DFT results

Crystal & Space group & Case & Method & Remark & Result & experiment \\
\hline
Ga$_2$PAs & P2$_1$/m & - & DFT-r2SCAN & - & lattice constant a 6.799 Å; lattice constant b 3.926 Å; lattice constant c 6.885 Å & - \\
MnNiF$_6$ & R-3 & neutral Ni-site vacancy, supercell size: 32 atoms & DFT-r2SCAN & - & net spin moment of the cell 17.96 μB; largest spin moment on one atom 2.639 μB & - \\
SnSi$_9$ & Cm & P dopant on a Si site (site 1 of 5), 1/27 substitution & DFT-r2SCAN & - & calculated widest gap near the Fermi level 0.242 eV; calculated gap between filled and empty levels 0.000 eV & - \\
TiV$_2$Pt$_9$ & P4/mmm & Ta dopant on a vanadium site, 1/8 substitution & MACE-MPA-0 (machine-learned potential) & - & substitution energy -0.78 eV & - \\
Zr$_2$Pd$_2$Ag$_2$InAl & P-4m2 & Sn dopant on an In site, 1/4 substitution & BEEF-vdW & - & density of states within about 0.4 eV of the Fermi level 0.388 states/eV per atom & - \\
artroeite (H$_2$PbAlO$_2$F$_3$) & - & - & DFT-PBEsol & - & volume 11.0 Å³ per atom & volume 11.03 Å³/atom (diffraction) \\
Ti$_5$In$_4$ & - & film, in (110) orientation,, ca. 7 Å thick, outermost indium exchanged for tin & DFT-r2SCAN & - & calculated band gap 0.00 eV & - \\
Au$_7$CdInGa$_2$ & C2 & - & DFT-HSE06 & doubtful: the cell and its end members may not have kept one structure & energy of mixing from Au7In2Ga2 and Au7Cd2Ga2 in the C2/m structure 1.959 meV/atom & - \\
InBiS & - & sheet & DFT-HSE06 & - & calculated widest gap near the Fermi level 1.937 eV; calculated gap between filled and empty levels 1.937 eV & - \\
W$_5$RuIr$_4$(101) slab & P4/mmm & slab thickness = 10.9 Å & r²SCAN+D3(BJ)-ATM+SOC & - & density of states within about 0.2 eV of the Fermi level 0.761 states/eV per atom & - \\
Ga$_3$AlIn$_2$Sb$_3$As$_3$ & P1 & - & DFT (LDA) & doubtful: it includes the strain energy of another functional's geometry & energy of mixing from GaInSbAs and GaAlSbAs in the Pmm2 structure 0.886 meV/atom & - \\
MgY$_2$ScC & P4/mmm & neutral Mg-site vacancy, supercell size: 40 atoms & DFT-HSE06 & - & density of states within about 0.4 eV of the Fermi level 0.535 states/eV per atom & - \\
Zr4AgZn & P4/mmm & (101) surface, 9.4 Å film & BEEF-vdW & - & calculated band gap 0.00 eV & - \\
TaCo$_6$Si$_6$ & P6/mmm & - & PET-OMat-S (machine-learned potential) & - & bulk modulus 211 GPa & - \\
Nb$_3$B$_2$ & P4/mbm & Cu dopant on a Nb site (12-fold site), 1/18 substitution & HSE03 & - & density of states within about 0.4 eV of the Fermi level 0.277 states/eV per atom & - \\
Hf2TiSe2Te4 & C2/m & sheet, 2 layers & rVV10 & - & calculated band gap 0.00 eV & - \\